According to SevenNet-0 (machine-learned potential), In$_{2}$Pd (R3m, #160) (remark: without LO-TO splitting) has a highest phonon wavenumber at q = 0 (without LO–TO splitting) of 163 cm^-1.
According to r2SCAN meta-GGA, ScAl2BN4 (P3m1) has a lattice parameter a of 3.087 angstrom, a cell parameter along the c axis of 9.990 angstrom, a mass density of 3.338 g cm⁻³ and a mean nearest-neighbor separation of 1.789 angstrom.
According to DFT (PBEsol), ordered Hf$_{0.25}$Ti$_{0.75}$Si (Pm, #6) ((001)-plane biaxial strain: -4.5%) has an average DOS within approximately ±0.2 eV of the Fermi level of 0.335 states/eV per atom.
At the r2SCAN meta-GGA level, diamond cubic Si (Fd-3m) shows a volume of 20.1 A^3/atom. Experiment gives it a volume of 20.02 Å³/atom (300 K, diffraction).
At the WC level, NaCl-type SnAs shows a volume of 23.3 A^3/atom.
At the PET-OMAD-S+D3(BJ) (machine-learned potential) level, Zr2S3Se (P3m1) shows a bulk modulus B of 47 GPa.
At the DFT (PBEsol) level, ReCa$_{3}$H$_{7}$ (P6$_{3}$/mmc, #194) shows a volume of 12.6 A^3/atom.
At the MEAM (force field) level, Fe$_{6}$CoMn (Pmm2, #25) shows a volume of 11.8 A^3/atom.
At the DFT (PBEsol) level, Zr$_{2}$HfSr$_{3}$O$_{9}$ (P4/mmm, #123) (uniaxial strain ε = -1% along [001]) shows a strain energy of 1.568 meV atom⁻¹ and an axial stress under uniaxial loading (tensile positive) of -3.443 GPa.
According to optB88-vdW, WC-type TaC (P-6m2) has a volume of 11.6 A^3/atom. When TaC (Fm-3m) is measured, the volume is 11.04 Å³/atom (diffraction).
According to r2SCAN meta-GGA, Al$_{3}$In$_{3}$N$_{4}$P$_{2}$ (P3m1, #156) has a mass density of 4.663 g cm⁻³, a mean nearest-neighbor separation of 2.091 angstrom, a lattice parameter a of 3.578 angstrom, a cell parameter along the c axis of 17.46 angstrom and an average P-site bond length (4 nearest neighbors) of 2.317 angstrom.
According to PW91, AlCuRbN$_{2}$ (P$\bar{4}$m2, #115) ((001)-plane biaxial strain: +1%) (remark: doubtful: the run may have ended in a false, metastable or unconverged electronic or spin state) has a net magnetization of 0.00 μB per atom.
According to DFT (PBE), SbAgSn$_{2}$Al$_{2}$ (P$\bar{6}$m2, #187) (under 6 GPa pressure) has a change in cell volume of -8.343 %.
According to DFT (PBEsol), Mg3Zn4O7 (R3m) (R3m order with 14% unlike pairs) has a formation energy of -1.99 eV/atom.
At the DFT (PBEsol) level, ScGaNAs (P3m1, #156) shows a direction-averaged hole mass m$_{h}$ (harmonic mean) of 0.213 m_e.
According to r2SCAN meta-GGA, ordered In$_{0.75}$Al$_{0.25}$P (Cm, #8) (uniaxial strain ε = -2.4% along [001]) has a lattice parameter a of 13.65 angstrom, a lattice parameter b of 4.131 angstrom, a cell parameter along the c axis of 6.926 angstrom, a mass density of 4.282 g cm⁻³, a mean nearest-neighbor separation of 2.449 angstrom and a minimum distance from Al to its nearest neighbors of 2.363 angstrom.